1. Sr2PdPt5Al4 (space group Cmmm): HSE06 E_form -1.1 eV atom⁻¹
2. L10 RhMn (space group P4/mmm): WC net magnetization 0.0 Bohr magnetons per atom
3. Cs3K2AuBi2 (space group R-3m): PBEsol (remark: doubtful) hole eff. mass (directional harmonic avg.) 0.835 m_0
4. Ag7Zr6F31 (space group R-3), -0.5% uniaxial strain along [11-20]: PET-OMat-S (machine-learned potential) volume 13 Å3/atom; vs observed: unstrained Ag7Zr6F31 (R-3): volume = 12.61 Å³/atom (diffraction)
5. Pd₈SbP₂ (space group C2/m, #12), +1.5% equibiaxial strain in (100): LDA density of states within about 0.4 eV of the Fermi energy 0.416 states/eV per atom
6. CoNiCu4Al4 (space group Cm), at 1.5 GPa: r2SCAN density of states within about 0.2 eV of the Fermi energy 0.507 states/eV per atom
7. Ti₄TaS₇Se₃ (space group P3m1, #156), in the TaSn₄S₇Se₃ lattice: SCAN calculated energy gap 0.0 eV
8. silver antimony sulfide (AgSbS₂) (space group Pnma, #62), +1% equibiaxial strain in (010): DD-r2SCANH calculated energy gap 1.9 eV; vs observed: unstrained AgSbS2 (phase not stated): band gap = 1.72 eV
9. Au₅PtMnFe (space group Pmm2, #25): SevenNet-0 (machine-learned potential) (remark: doubtful: it relaxed to a cell whose proportions differ from the given one's by over 8%) volume 17 Å3/atom
10. Fe3Sn2 (space group R-3m), +3% biaxial strain in the (0001) plane: PBEsol+DMFT maximum long-time d-shell magnetic moment in the paramagnetic phase 1.538 μB, largest instantaneous d-electron local moment 2.208 μB, quasiparticle mass enhancement 3.710
11. NbW (space group Cmmm, #65): WC density of states within about 0.2 eV of the Fermi energy 0.643 states/eV per atom, average electron speed at the Fermi level 7.336 10⁵ m/s
12. IrNi₃Co₄ (space group P2/m, #10): r2SCAN density of states within about 0.2 eV of the Fermi energy 0.906 states/eV per atom, spin polarization P close to the Fermi level -63.52 %, maximum local spin moment 2.089 μB